Calculated properties

In the lab, RhSb3 (Im-3) shows a = 9.232 Å (CoAs3 type). Within optB86b-vdW, RhSb3 in Im-3 is found to have a lattice constant a of 9.322 Å.
In the lab, CFe3 (Pnma) shows a = 5.084, b = 6.745, c = 4.514 Å (160 K, diffraction, on the paper's own axes). cementite (CFe3) in #62 was studied in DFT (r2SCAN), where its lattice constant a equals 5.176 Å, its lattice constant b equals 6.511 Å and its lattice constant c equals 4.588 Å.
In the lab, O3V2 (R-3c) shows a = 4.99, c = 13.98 Å (karelianite). Within SCAN, corundum-type O3V2 in #167 is found to have a lattice constant a of 4.987 Å and a lattice constant c of 13.924 Å.
Within HSE06+D3, monoclinic MoO7SeZn2 in #4 (remark: D3 may have made this false) is found to have a lattice constant a of 5.122 Å, a lattice constant b of 8.246 Å, a lattice constant c of 7.186 Å and a cell angle β of 99.02 degrees.
In experiments on BiCl6Cs2Na (Fm-3m), a = 10.843 Å (298 K, diffraction). cubic BiCl6Cs2Na in #225 was studied in revPBE+D3, where its lattice constant a equals 10.958 Å.
In experiments on AuCu3 (Pm-3m), a = 3.75 Å (L1_2). Within hybrid DFT (HSE06), L12 AuCu3 in #221 is found to have a lattice constant a of 3.771 Å.
Experimentally, Ag2GeS3 (Cmc21) has a = 11.791, b = 7.079, c = 6.344 Å (diffraction, on the paper's own axes). orthorhombic Ag2GeS3 in #36 was studied in optB88-vdW, where its lattice constant a equals 11.846 Å, its lattice constant b equals 7.064 Å and its lattice constant c equals 6.544 Å.
Measurements on F3MgNa (Pnma) find a = 5.481, b = 7.633, c = 5.329 Å (4 K, diffraction, on the paper's own axes). orthorhombic F3MgNa in #62 was studied in vdW-DF3-opt2, where its lattice constant a equals 5.517 Å, its lattice constant b equals 7.671 Å and its lattice constant c equals 5.352 Å.
Measurements on HoIr (Pm-3m) find a = 3.383 Å (diffraction). cubic HoIr in #221 was studied in SCAN, where its lattice constant a equals 3.363 Å.
Measurements on B6Na3O13V (P212121) find a = 7.736, b = 10.188, c = 12.57 Å (273 K, diffraction, on the paper's own axes). Within RPBE, orthorhombic B6Na3O13V in #19 (remark: it relaxed far from the starting structure) is found to have a lattice constant a of 7.885 Å, a lattice constant b of 10.472 Å and a lattice constant c of 13.257 Å.
Within rVV10, Ba3Sr2Ti5O15 in C2/m is found to have a lattice constant a of 16.957 Å, a lattice constant b of 5.658 Å, a lattice constant c of 6.930 Å and a cell angle β of 105.79 degrees.
Measurements on InCl (P213) find a = 12.373 Å (β (yellow, cubic)). Within PBE0, α-InCl in P213 is found to have a lattice constant a of 12.542 Å.